{"formula": "Ca3SiO", "sg": "Imma", "case": "-1% uniaxial strain along [100]", "xc": "HSE06", "unit-cell parameter a [Å]": 6.587, "lattice parameter b [Å]": 9.427, "c-axis lattice parameter [Å]": 6.690, "ρ [g/cm^3]": 2.627, "avg. NN distance r_NN [Å]": 2.505, "distance from silicon to the closest atom in its first coordination shell [Å]": 3.093, "observed": "Ca3SiO (Imma): a = 6.67, b = 9.43, c = 6.67 Å (powder X-ray diffraction, on the paper's own axes)"}
{"formula": "TiFeCoIn", "sg": "F-43m, #216", "xc": "AM05", "volume [Å^3/atom]": 13.2}
{"formula": "Se3Te2", "sg": "Cc, #9", "xc": "HSE06+D3(BJ)", "theoretical lowest direct bandgap [eV]": 1.612, "observed": "Te0.4Se0.6 (alloy, P3121): band gap 1.25 eV (film, transmittance and reflectance)"}
{"formula": "Y3ScPt4Ag4", "sg": "Cm, #8", "case": "ε = +3.6% along [100], all other strain components zero", "xc": "GGA-PBEsol", "DOS near E_F (about ±0.4 eV) [states/eV per atom]": 0.484, "energy difference ΔE with respect to the unstrained lattice [meV per atom]": 13.22, "tension-positive uniaxial stress [GPa]": 5.774}
{"formula": "PbHg2ZnTe4", "sg": "P-4m2, #115", "xc": "r²SCAN+rVV10+SOC", "theoretical energy band gap [eV]": 0.20}
{"formula": "CrCo2PdN", "sg": "P4/mmm, #123", "case": "+2.4% uniaxial deformation along [001]", "xc": "LDA", "DOS near E_F (about ±0.2 eV) [states/eV per atom]": 1.329, "near-E_F spin polarization [%]": -0.89, "largest atomic spin magnetic moment [Bohr magnetons]": 1.736}
{"formula": "W2Co3PtNi2", "sg": "Pmm2, #25", "case": "-1.5% uniaxial deformation along [001]", "xc": "GGA-PBEsol", "DOS near E_F (about ±0.2 eV) [states/eV per atom]": 0.799, "energy difference ΔE with respect to the unstrained lattice [meV per atom]": 2.517, "tension-positive uniaxial stress [GPa]": -4.378}
{"formula": "Zn3CuS4", "sg": "P-43m, #215", "xc": "HSEsol", "theoretical energy band gap [eV]": 0.00}
{"formula": "Sc6IrCo5", "sg": "Cmmm", "case": "+1.5% uniaxial strain along [001]", "xc": "PBEsol+DMFT", "largest paramagnetic-state d-shell local moment at long times [Bohr magnetons]": 0.252, "largest instantaneous d-shell magnetic moment [Bohr magnetons]": 1.420, "quasiparticle mass enhancement": 1.461}
{"formula": "NaCl-type NpN", "xc": "WC", "total magnetic moment per atom [μB/atom]": 1.40, "observed": "saturation moment per atom 0.7 μB (NaCl type)"}
{"formula": "TaAuGa2", "sg": "P4/mmm, #123", "xc": "PET-OMat-S (machine-learned potential)", "isotropic shear modulus μ (Hill approximation) [GPa]": 39.62, "VRH-averaged elastic modulus E [GPa]": 108.7, "elastic stiffness coefficient c11 [GPa]": 170.1, "elastic stiffness coefficient c12 [GPa]": 139.3, "elastic stiffness coefficient c13 [GPa]": 116.2, "elastic stiffness coefficient c33 [GPa]": 183.5}
{"formula": "CaAl2", "sg": "R-3m, #166", "xc": "MACE-MPA-0 (machine-learned potential)", "remark": "doubtful: it relaxed to a cell whose proportions differ from the given one's by over 8%", "volume [Å^3/atom]": 23.4, "observed": "CaAl2 (Fd-3m): volume 21.49 Å³/atom (diffraction)"}
{"formula": "Y3TiO6", "sg": "R3, #146", "xc": "PBEsol+DMFT", "theoretical energy band gap [eV]": 1.18}
{"formula": "VMo2", "sg": "P21/m, #11", "xc": "r²SCAN", "ρ [g/cm^3]": 9.041, "avg. NN distance r_NN [Å]": 2.604, "unit-cell parameter a [Å]": 2.712, "lattice parameter b [Å]": 4.376, "c-axis lattice parameter [Å]": 7.517, "β (conventional cell) [deg]": 90.42}
{"formula": "Pb2Ge3", "sg": "R3m, #160", "xc": "GGA-PBEsol", "DOS near E_F (about ±0.2 eV) [states/eV per atom]": 0.170}
{"formula": "Mg2CuAlTe4", "sg": "I-42m, #121", "xc": "GGA-PBEsol", "elastic stiffness coefficient c13 [GPa]": 38.14, "elastic stiffness coefficient c33 [GPa]": 62.59, "elastic stiffness coefficient c44 [GPa]": 19.91, "Poisson's ratio (Hill)": 0.341, "speed of sound (longitudinal, polycrystalline) [km s⁻¹]": 3.856, "isotropic aggregate V_S [km s⁻¹]": 1.895}
{"formula": "Zn3PbTe4", "sg": "P-43m, #215", "case": "in the unit cell of Cd3PbTe4", "xc": "MACE-MPA-0 (machine-learned potential)", "isotropic shear modulus μ (Hill approximation) [GPa]": 5.64, "VRH-averaged elastic modulus E [GPa]": 15.55, "elastic stiffness coefficient c11 [GPa]": 32.02, "elastic stiffness coefficient c12 [GPa]": 16.03, "elastic stiffness coefficient c44 [GPa]": 4.45, "Poisson's ratio (Hill)": 0.379}
{"formula": "Ni3GaVSe8", "sg": "R3m", "xc": "PET-OMat-S (machine-learned potential)", "elastic stiffness coefficient c44 [GPa]": 17.12, "Poisson's ratio (Hill)": 0.301, "speed of sound (longitudinal, polycrystalline) [km s⁻¹]": 3.732, "isotropic aggregate V_S [km s⁻¹]": 1.993, "Θ_D (elastic) [K]": 243.9}
{"formula": "MnAlB", "sg": "C2/m, #12", "case": "+1.2% (001) biaxial strain", "xc": "r²SCAN", "unit-cell parameter a [Å]": 7.622, "lattice parameter b [Å]": 2.963, "c-axis lattice parameter [Å]": 5.546, "ρ [g/cm^3]": 4.920, "avg. NN distance r_NN [Å]": 1.984, "distance from aluminum to the closest atom in its first coordination shell [Å]": 2.170}
{"formula": "HgSnSTe", "sg": "I-4m2", "xc": "LDA", "remark": "doubtful: it includes the strain energy of another functional's geometry", "E_f [eV atom⁻¹]": -0.20}
{"formula": "Ge4SSe2Te", "sg": "R3m, #160", "xc": "HSE06", "electron effective mass m* [m_0]": 0.23}
{"formula": "KIn2TiCl6", "sg": "R3, #146", "case": "ε = -3% along [1-100], all other strain components zero", "xc": "GGA-PBEsol", "total magnetic moment per atom [μB/atom]": 0.10}
{"formula": "In4SeS", "sg": "R-3m", "case": "at 1 GPa", "xc": "r²SCAN", "volume [Å^3/atom]": 25.7}
{"formula": "Rb2MgH4", "sg": "I4/mmm, #139", "xc": "AM05", "volume [Å^3/atom]": 17.7}
{"formula": "Sr2LuSbO6", "sg": "C2/m, #12", "xc": "r²SCAN", "E_f [eV atom⁻¹]": -3.00}
{"formula": "In5Ga2PSb6", "sg": "R3m, #160", "xc": "GGA-PBEsol", "theoretical energy band gap [eV]": 0.00}
{"formula": "AgAlGeS4", "sg": "I-4, #82", "case": "+2% uniaxial deformation along [001]", "xc": "SCAN0", "strong-absorption onset (α = 10 μm⁻¹) [eV]": 4.390, "R at 589 nm [%]": 16.79, "optical constant n at 589 nm": 2.389, "imaginary refractive index (589 nm)": 0.000, "optical constant n at 193 nm": 2.900, "imaginary refractive index (193 nm)": 1.165}
{"formula": "Ti4NbW3Cu4", "sg": "Fmm2, #42", "xc": "GGA-PBEsol", "DOS near E_F (about ±0.4 eV) [states/eV per atom]": 0.662}
{"formula": "V10Os", "sg": "C2/m, #12", "xc": "r²SCAN", "DOS near E_F (about ±0.4 eV) [states/eV per atom]": 1.248}
{"formula": "MgSc4Ir2", "sg": "R-3m", "xc": "MACE-MPA-0 (machine-learned potential)", "elastic stiffness coefficient c44 [GPa]": 36.75, "Poisson's ratio (Hill)": 0.398, "speed of sound (longitudinal, polycrystalline) [km s⁻¹]": 4.180, "isotropic aggregate V_S [km s⁻¹]": 1.723, "Θ_D (elastic) [K]": 214.5}
{"formula": "Ca3Al3Si2NbO14", "sg": "P321", "xc": "GGA-PBEsol", "static dielectric constant κ": 18.3, "observed": "static permittivity 17.7 (single crystal, along c, resonance method)"}
{"formula": "ScRhPtSn", "sg": "I-4m2, #119", "xc": "PET-OMat-S (machine-learned potential)", "E_f [eV atom⁻¹]": -0.88}